* bismuth monotelluride (BiTe) (space group Pm, monoclinic): r²SCAN+rVV10 formation energy per atom -0.18 eV atom⁻¹; vs expt.: BiTe (P-3m1): formation enthalpy = -34 kJ/mol, or -0.1762 eV/atom (298 K, EMF of concentration cells)